First-principles data

pristine Mo(110), reaction BuSH → C4H9S* + H* (BuSH = butanethiol), 1.12 nm² periodic slab, gas held at 10 Pa
functional: transition-state theory on r2SCAN+rVV10
remark: this method missed its lab check on sticking probabilities; with estimated vibrations
log10(net TOF / s⁻¹) at 150 °C, without competing reactions: 4.4
log10(net TOF / s⁻¹) at 250 °C, without competing reactions: 4.4
log10(net TOF / s⁻¹) at 350 °C, without competing reactions: 4.3
log10(net TOF / s⁻¹) at 450 °C, without competing reactions: 4.3

ferromagnetic Ni(111) with one Ni atom at a depth of 2.0 Å replaced by In
functional: rev-vdW-DF2
remark: this method missed its lab check on pure metals
substitutional formation energy E_f (μ_In from gaseous InH3 minus 3/2 H2, μ_Ni from ferromagnetic solid Ni): -1.77 eV
E_seg (vs. equivalent site 4.0 Å deep, negative when this site is preferred): -0.05 eV

bare MgO (100) substrate, F atom (bonded to Mg of the surface) of reacted CF2 (split into CO (with O from the slab, on Mg) and 2 × F (on Mg)), adsorption density 0.71 nm⁻²
functional: r2SCAN on r2SCAN+rVV10 geometries
remark: other products may be lower
ground-state q_Bader(F): -0.84 e
Bader charge of F with the core hole (hole charge included): -0.01 e
adsorbate Bader electron gain in the core-hole state (overstates charge transfer): 0.20

gaseous AlFBr, name: bromofluoroaluminium
functional: binary-encounter-Bethe (BEB) theory on Hartree-Fock orbitals with an ωB97M-V threshold
remark: not checked against measurements
electron-impact TICS at 10 eV: 0.156 Å²
electron-impact TICS at 12 eV: 0.462 Å²
electron-impact TICS at 15 eV: 1.57 Å²
electron-impact TICS at 20 eV: 3.37 Å²
electron-impact TICS at 30 eV: 5.67 Å²
electron-impact TICS at 50 eV: 7.30 Å²

GaN:Ca (rock salt, 6.25 cation% Ca, 2.08% of N sites vacant for charge compensation), zero stress, one Ga45Ca3N47 special quasirandom structure (SQS)
functional: r2SCAN+rVV10
remark: this method missed its lab check
E − Ewz: 715.7 meV per formula unit

amorphous In-Ga-Zn oxide (In:Ga:Zn = 4:1:1), O atom (bonded to 3 In and 1 Zn; 3.00 Å from the defect) at interstitial H (charge -1; as a hydroxyl; nearest metals Ga at 2.3 Å, In at 2.4 Å, In at 2.6 Å, Zn at 2.7 Å and In at 2.7 Å)
functional: HSE06 on r2SCAN geometries
remark: such values missed their lab check; a learned potential made the glass; metals trap two of the electrons, and in HSE06 such forms are almost never as stable as charge +1
¹⁷O NMR quadrupolar coupling parameter C_Q: 2.88 MHz

surface reaction Me-amd(ads) + CH3OH(ads) → HMe-amd(ads) + CH3O(ads) on Ru(10-11), HMe-amd: N,N'-dimethylacetamidine, Me-amd: N,N'-dimethylacetamidinate
functional: harmonic transition-state theory on rev-vdW-DF2
remark: this method missed its lab check on barriers
log10 of the forward rate constant in s⁻¹ at 200 °C, per site at unit coverages: 9.2
log10 of the forward rate constant in s⁻¹ at 300 °C, per site at unit coverages: 9.6
log10 of the forward rate constant in s⁻¹ at 400 °C, per site at unit coverages: 10.0
base-10 logarithm of the per-site reverse rate constant in s⁻¹ at 300 °C and unit coverages: 6.8

gamma2′-AuCd
functional: GGA-PBEsol
lattice constant a: 4.7721 Å
b-axis length: 3.0935 Å
cell length c: 4.9302 Å
experiment: a = 4.764, b = 3.154, c = 4.864 Å (diffraction, on the paper's own axes)

OH-terminated α-cristobalite SiO2(101), 4.9 single SiOH/nm², reaction O-SiMe3* + AlMe3 → O-AlMe2* + SiMe4 (inhibitor's displacement; following O-H* + SiMe3(NMe2) → O-SiMe3* + HNMe2; the grafted Si is bonded to one O of the surface), surface cell area 1.63 nm²
functional: ωB97M-V//r2SCAN+rVV10
remark: not checked against measurements
energy barrier measured from the adsorbed state: 2.19 eV
transition-state energy relative to the separated reactants: 1.01 eV
Eb,rev referenced to the adsorbed products: 2.36 eV

gas-phase reaction e + MnCl(CO)2 → Mn(CO)2 + Cl⁺ + 2e
functional: ωB97M-V//ωB97X-D3(BJ)
remark: not checked against measurements
Eth (thermochemical, 0 K): 17.50 eV

Si32P4O74 model of phosphosilicate glass with one phosphorus atom per eight silicon atoms, reaction Si-O + H2 → Si-H + H-O of one molecule with one Si-O bond, for one representative 1.63 Å Si–O bond, attacked Si coordinated by 4 O, leaving O by 2 Si, Si–O–Si angle 130°
functional: r2SCAN+rVV10
remark: the glass is a bond-switching model
zero-point contribution to the precursor-state energy (referenced to the gas-phase molecule and pristine glass): 0.02 eV
ΔZPE‡ relative to the separated gas molecule and glass host: 0.09 eV
ΔZPE of reaction (vs. free molecule + bare glass): 0.24 eV

5-atom Cu cluster on TiN(111), with a full layer of O in the places of the next N, and H on one O in three, lowest-lying isomer found, unreacted with the support
functional: r2SCAN+rVV10
remark: this method missed its lab check; an idealized termination
energy per atom above the bulk-metal reference: 1.60 eV
Eb = (E_slab + n E_atom − E_cluster/slab)/n: 2.54 eV
ΔE of fission into supported clusters of size 3 and 2: 1.89 eV

amorphous In-Ga-Zn oxide (In:Ga:Zn = 2:1:2), O atom (bonded to 2 In and 2 Zn at 1.96 to 2.25 Å), defect-free, quenched sample 1
functional: LAK on r2SCAN geometries
remark: such values missed their lab check; a learned potential made the glass
¹⁷O NMR quadrupolar coupling parameter C_Q: -2.53 MHz

substrate-free Hf0.5Zr0.5O2 film with a thickness of 6 cation layers, cut parallel to the (001) plane of the polar Pca21 crystal, alternating hafnium and zirconium planes, polar direction c, 1 by 2 cell of area 53 Å² in which the positive face gains 1 OH⁻ and the negative face gains 1 H⁺
functional: r2SCAN+rVV10
remark: not checked against measurements
mean d(M–O_2c) at the P⁻ surface: 1.98 Å
average Bader charge of O bonded to 2 cations at the negative polar face: -1.24 e
mean d(M–O_3c) at the P⁻ surface: 2.13 Å
average Bader charge of O bonded to 3 cations at the negative polar face: -1.34 e
mean d(M–O_4c) at the P⁻ surface: 2.24 Å
average Bader charge of O bonded to 4 cations at the negative polar face: -1.37 e

gas-phase reaction Al(CH3CH(CH2)CH3)2(dmap) → Al(CH3NCH2CH(CH3)O)(CH3CH(CH2)CH3)2 + CH3, dmap: 1-dimethylamino-2-propoxide
functional: r2SCAN-D4//PBE0-D3(BJ)
remark: not checked against measurements
ΔrH(298 K): 273.1 kJ/mol

ZB gallium arsenide, Cu_{Ga}–O_{As}, lowest formation energy configuration for each q
functional: DD-r2SCAN
minimum principal component of the elastic dipole tensor for q = 0 (positive = expansive): -16.3 eV
middle principal value of the elastic dipole tensor Pij at q = 0 (positive = expands the crystal): -10.0 eV
largest eigenvalue of the defect force-dipole tensor at charge 0 (positive when the defect expands the lattice): -1.7 eV